Compound & Symmetry & System & Method & Remark & Calculated band gap [eV] & measured \\
\hline
zirconium disilicide (ZrSi₂) & Cmcm & - & LDA (VWN) & - & 0.00 & band gap 0 eV (metallic, no gap) \\
KRbMg₂Ag₂Te₄ & C222 & - & SCAN & - & 1.87 & - \\
VTaO₄ & F222 & - & HSE06 & not the ground state; doubtful & 1.62 & - \\
MgSc₂Ag & Fm3̄m & in the MgY₂Ag lattice & AM05 & - & 0.00 & - \\
Ag₂GeSeTe₂ & Cmc2₁ & - & r2SCANh & doubtful & 0.58 & - \\
Li₂AgPS₄ & I4̄2m & - & HSE06 & - & 3.24 & - \\
SnGe₂SiO₈ & C2/m & - & M05-2X & - & 7.99 & - \\
Ba₂Cu₃AgO₄ & C2/m & - & r2SCANh & - & 2.64 & - \\
RbKCsRhH₆ & P3m1 & - & rev-vdW-DF2 & - & 1.11 & - \\
CaBi2ZrO6 & R3 & at 3 GPa & HSE06 & - & 4.28 & - \\
Li₆S₂Se & I4/mmm & - & HSE06 & - & 4.06 & - \\
M'-yttrium orthotantalate & P2/c & +3% [010]/[100] shear strain & GLLB-SC & - & 6.83 & YTaO4 (P2/c): optical gap 5.1 eV (at an unstated temperature, from absorption and luminescence, on a powder) \\
Pb2CdS3 & Immm & +4.5% biaxial strain in the (001) plane & HSE06 & - & 1.09 & - \\
LiCuGa₂Se₄ & I4̄ & +1.5% [110] uniaxial strain, lateral dimensions fixed & HSE06 & - & 2.04 & - \\
CsCl₂ & C2/m & - & PBEsol+D3(BJ) & - & 2.35 & - \\
rutile niobium(IV) oxide & - & P = 2.5 GPa & rev-vdW-DF2 & - & 0.00 & NbO2 (I41/a) at ambient pressure: band gap 0.88 eV \\
HfNiPtPd & Pmmm & - & LDA (VWN) & - & 0.00 & - \\
Sc₂HfInC & P4/mmm & uniaxial [110] strain of +0.5% & HISS+SOC & - & 0.00 & - \\
YPt₃B₂ & P6/mmm & - & LDA & - & 0.00 & - \\
BaAu₂SiTe₃Se & P1 & uniaxial [100] strain of -0.8% & evGW0@r2SCAN & - & 1.62 & - \\
SrCaS₆ & P4̄ & - & HSE06 & - & 2.63 & - \\
CsCl-type CoSi & Pm-3m & -0.5% uniaxial strain along [001] & r2SCAN & - & 0.00 & - \\
TiSnS₃Se & Pm & P = 4 GPa & HSE06+D3(BJ) & - & 0.00 & - \\
caesium orthovanadate (Cs₃VO₄) & Imm2 & in the Tl₃VO₄ lattice & SG4 & - & 4.08 & - \\